SevenNet-l3i5 (machine-learned potential) predicts that Magnéli phase V9O17 (under biaxial strain of +1.5% in the (001) plane) has a volume of 11 Å³ per atom. Measurements on unstrained V9O17 (P-1) find a volume of 9.96 Å³/atom (diffraction).
GGA-PBEsol gives In8P7As [Fmm2, No. 42] a volume of 26 Å³ per atom.